Simulation summary

Crystal  Symmetry  Case  experimental value  Theory  Remark  Result
monoclinic In1 N6 Sc4 Y1  C2/m, No. 12  -  -  r2SCAN  -  crystallographic density Dx 5.325 g/cm3; average nearest-neighbor distance 2.237 Å; unit cell dimension a 5.616 Å; b 9.806 Å; lattice constant c 5.612 Å; conventional unit cell angle β 109.3 degrees
VGaF3  Pm-3m  -  -  SevenNet-0 (machine-learned potential)  doubtful: the cell is unstable against strain in DFT  shear modulus (VRH average) 13.28 GPa; E_VRH 37.63 GPa; polycrystalline Poisson's ratio ν (Hill average) 0.416; speed of sound (longitudinal, polycrystalline) 4.838 km s⁻¹; transverse elastic wave velocity in the polycrystal 1.833 km s⁻¹; Debye temperature from elastic constants 251.5 K
trigonal Hf2 S3 Se5 Zr2  P3m1, No. 156  +3% biaxial strain in the (0001) plane  -  rev-vdW-DF2  -  ΔE vs. the undeformed cell 18.95 meV atom⁻¹; average in-plane stress (tensile positive) 4.032 GPa
rhombohedral Au2 Ge1 Sb1  R3m, No. 160  -  -  PBEsol  -  wavenumber of the lowest-lying optical phonon at the Brillouin zone centre (negative if imaginary) 62.60 cm-1
rhombohedral Be1 Mg1 S4 Zn2  R3m, No. 160  -  -  PBEsol  -  formation energy -0.99 eV atom⁻¹
monoclinic Ba2 O6 Ti1 Zr1  C2/m, No. 12  on the lattice of Sr2ZrTiO6  unstrained Ba2 O6 Ti1 Zr1 (alloy, Pm-3m): band gap 3.3 eV (diffuse reflectance)  HSE06  -  calculated electronic band gap 4.05 eV
monoclinic Cs1 F5 K2 Rb2  C2/m, No. 12  -  -  LDA  doubtful: it includes the strain energy of another functional's geometry  ΔE_mix vs. C2/m CsRb4F5 and C2/m CsK4F5 2.761 meV atom⁻¹
monoclinic Hf1 Pt1 S1 Se3  Pm, No. 6  -  -  LDA  doubtful: it includes the strain energy of another functional's geometry  formation energy -0.85 eV atom⁻¹
Y3Ru2Ag  P4/mmm  -  -  PBEsol  -  V/N 20.3 A^3/atom
cubic Te1 Ti3  Pm-3n, No. 223  -  -  r2SCAN  -  compression modulus 125 GPa
pseudobrookite-type Al2TiO5  -  -  -  r2SCAN  -  total (electronic + ionic) dielectric constant 14.3
pyrite-type OsO2  -  -  -  r2SCAN  -  polycrystalline Poisson's ratio ν (Hill average) 0.290; speed of sound (longitudinal, polycrystalline) 6.708 km s⁻¹; transverse elastic wave velocity in the polycrystal 3.650 km s⁻¹; Debye temperature from elastic constants 566.5 K